Cs3K2LiBi2 intermetallic [R-3m] was studied in MACE-MPA-0 (machine-learned potential), where its volume equals 44 Å³/atom.
monostrontium ruthenate [Imma] was studied in SevenNet-l3i5 (machine-learned potential), where its volume equals 13 Å³/atom. Experiment gives SrRuO3 (Pnma) a volume of 12.08 Å³/atom (diffraction).
Sc6N5 [C2/m] was studied in GGA-PBEsol, where its volume equals 12 Å³/atom.
Within rev-vdW-DF2, MnRhCl6 [C2] is found to have a volume of 22 Å³/atom.